{"compound": "(110) TiTaAl2 surface", "space_group": "Pmmm", "system": "film thickness 9.3 Å", "method": "GGA-PBEsol", "average nearest-neighbor distance [angstrom]": 2.754, "film thickness t from the outermost nuclear positions [angstrom]": 7.211, "minimum distance between any two atoms [angstrom]": 2.711}
{"compound": "Y2Sc2AlN5", "space_group": "R3m", "system": "Hf_Y (site 1 of 2), on 1 of 6 sublattice sites", "method": "BLYP", "remark": "doubtful: it includes the strain energy of another functional's geometry", "energy of substitution [eV]": -0.63}
{"compound": "(11-20) Cd4HgS5 surface", "space_group": "R3m", "system": "film thickness 4.1 Å", "method": "MACE-MPA-0 (machine-learned potential)", "surface formation energy [J m-2]": 0.23}
{"compound": "In2AlGaSe2Te2", "space_group": "Pm", "system": "two-dimensional crystal, 2L", "method": "PBE+D3(BJ)", "electron effective mass m* [m_0]": 0.18}
{"compound": "Ge3Si3N8", "space_group": "Cc", "system": "In_Ge (site 1 of 3), on 1 of 6 sublattice sites", "method": "GGA-PBE", "unit-cell parameter a [angstrom]": 8.221, "b-axis lattice constant [angstrom]": 14.13, "unit-cell parameter c [angstrom]": 5.847, "mean dopant–neighbour distance over the 4 closest atoms [angstrom]": 2.062, "volumetric strain based on volume per atom [%]": 3.568}
{"compound": "IrCoSi2", "space_group": "P21", "method": "PET-OMat-S (machine-learned potential)", "mean atomic volume [Å^3/atom]": 12.3}
{"compound": "ScIn2N3", "space_group": "Cmc21", "method": "PET-OMat-S+D3(BJ) (machine-learned potential)", "remark": "without LO-TO splitting", "highest phonon wavenumber at q = 0 (without LO–TO splitting) [1/cm]": 592}
{"compound": "La2NiO4", "space_group": "Fmmm", "method": "PET-OMat-S (machine-learned potential)", "mean atomic volume [Å^3/atom]": 14.7, "observed": "La2NiO4 (Cmce): volume 13.47 Å³/atom (diffraction)"}
{"compound": "HfZrGe2O8", "space_group": "I-4", "system": "Ga_Ge (site 2 of 2), on 1 of 4 sublattice sites", "method": "GGA-PBEsol", "unit-cell parameter a [angstrom]": 4.881, "unit-cell parameter c [angstrom]": 10.47, "mean dopant–neighbour distance over the 4 closest atoms [angstrom]": 1.859, "volumetric strain based on volume per atom [%]": 0.860}
{"compound": "β-Si3N4", "space_group": "P63/m", "system": "(0001) surface, 4.4 Å film", "method": "PBE+D3", "ionization potential [eV]": 5.66}
{"compound": "TiC2O6", "space_group": "C222", "method": "GGA-PBE", "harmonic average of the effective mass of holes over crystal directions [m_0]": 2.242}
{"compound": "MgCd3ZnTe5", "space_group": "R3m", "system": "(11-20) surface, 4.5 Å film", "method": "PBEsol+D3(BJ)", "remark": "doubtful: it includes the strain energy of another functional's geometry", "surface formation energy [J m-2]": 0.50}
{"compound": "CsRbZn2Br6", "space_group": "P-6m2", "method": "GGA-PBEsol", "ΔHf [eV/atom]": -1.36}
{"compound": "InYAl2N4", "space_group": "P-42m", "system": "C substituting for N, 12.5% C", "method": "GGA-PBEsol", "unit-cell parameter a [angstrom]": 4.703, "unit-cell parameter c [angstrom]": 4.878, "mean dopant–neighbour distance over the 4 closest atoms [angstrom]": 2.115, "volumetric strain based on volume per atom [%]": 1.436}
{"compound": "LaFeSi", "space_group": "P4/nmm", "system": "neutral La vacancy, 24-atom cell", "method": "LAK", "electronic DOS in a window of about ±0.4 eV centered on the Fermi energy [states/eV per atom]": 0.717}
{"compound": "ZrOsP", "space_group": "P31m", "system": "S substituting for P (next to 6 Os and 3 Zr), 1 in 9", "method": "LAK", "remark": "doubtful: it includes the strain energy of another functional's geometry", "energy of substitution [eV]": 1.37}
{"compound": "Zn4TeSe3", "space_group": "P-43m", "system": "In_Zn, on 1 of 16 sublattice sites", "method": "r²SCAN", "calculated widest gap in the density of states around EF [eV]": 0.975, "calculated highest occupied to lowest unoccupied eigenvalue gap [eV]": 0.000}
{"compound": "YCl", "space_group": "R-3m", "method": "vdW-DF-C09", "mean atomic volume [Å^3/atom]": 26.6}
{"compound": "MnNiF4", "space_group": "Cmmm", "method": "PBE+U", "largest single-site spin moment (m_max) [Bohr magnetons]": 4.637}
{"compound": "(100) Ni2GeSi surface", "space_group": "Pmn21", "system": "film thickness 10.1 Å", "method": "PET-OMat-S (machine-learned potential)", "surface formation energy [J m-2]": 1.52}
{"compound": "ZnS", "space_group": "Cm", "system": "neutral V_S (site 3 of 5), supercell size: 30 atoms, chemical potential limit: S-rich", "method": "r²SCAN", "remark": "doubtful: it includes the strain energy of another functional's geometry", "defect formation enthalpy ΔHf [eV]": 3.91}
{"compound": "Ni3Al4", "space_group": "C2/m", "method": "EAM (force field)", "K0 [GPa]": 135}
{"compound": "rutile VO2", "method": "GGA-PBEsol", "magnetization M [μB/atom]": 0.33}
{"compound": "Mn2IrCoGe2", "space_group": "P-6m2", "system": "Ru_Ir, on 1 of 6 sublattice sites", "method": "r²SCAN", "electronic DOS in a window of about ±0.4 eV centered on the Fermi energy [states/eV per atom]": 0.491, "spin polarisation in the vicinity of the Fermi level [%]": -13.45, "cell spin magnetic moment [Bohr magnetons]": 47.71, "largest single-site spin moment (m_max) [Bohr magnetons]": 3.516}
{"compound": "In2SeS", "system": "two-dimensional crystal", "method": "r²SCAN", "remark": "doubtful", "ionization potential [eV]": 6.49}
{"compound": "Mo2Se3Te", "space_group": "P3m1", "system": "vanadium dopant on a Mo site (next to 3 Se and 3 Te), on 1 of 8 sublattice sites", "method": "PBE+D3(BJ)", "unit-cell parameter a [angstrom]": 3.341, "unit-cell parameter c [angstrom]": 12.82, "mean dopant–neighbour distance over the 6 closest atoms [angstrom]": 2.567, "volumetric strain based on volume per atom [%]": -0.643}
{"compound": "GeSiO4", "space_group": "C2221", "system": "(110) surface, 14.9 Å film", "method": "PW91", "calculated band-gap energy [eV]": 4.35}
{"compound": "CdAs2", "space_group": "I4122", "system": "neutral As interstitial, 24-atom cell", "method": "mBJ", "calculated widest gap in the density of states around EF [eV]": 0.390, "calculated highest occupied to lowest unoccupied eigenvalue gap [eV]": 0.000, "observed": "undoped CdAs2 (tetragonal, I4122): band gap 1.0 eV"}
{"compound": "KCrP2S7", "space_group": "C2", "system": "neutral S_i, calculated in a cell of 33 atoms", "method": "GGA-PBEsol", "cell spin magnetic moment [Bohr magnetons]": 9, "largest single-site spin moment (m_max) [Bohr magnetons]": 2.771}
{"compound": "(0001) alpha-quartz SiO2 surface", "space_group": "P3221", "system": "film thickness 10.9 Å", "method": "HSE06@PBE", "ionization potential [eV]": 9.73, "observed": "SiO2 (amorphous): ionisation energy 9.4 eV"}
{"compound": "MgZnCd4O6", "space_group": "Cm", "method": "r²SCAN", "remark": "doubtful: it includes the strain energy of another functional's geometry", "ΔH_mix relative to MgZn5O6 (Cm) and MgCd5O6 (Cm) [meV per atom]": 3.571}
{"compound": "SnSi2GeO8", "space_group": "Pm", "method": "GGA-PBE", "density ρ [g cm⁻³]": 5.453, "average nearest-neighbor distance [angstrom]": 1.850, "unit-cell parameter a [angstrom]": 4.409, "b-axis lattice constant [angstrom]": 2.887, "unit-cell parameter c [angstrom]": 8.983, "angle between the a and c axes of the conventional cell [degrees]": 90.11}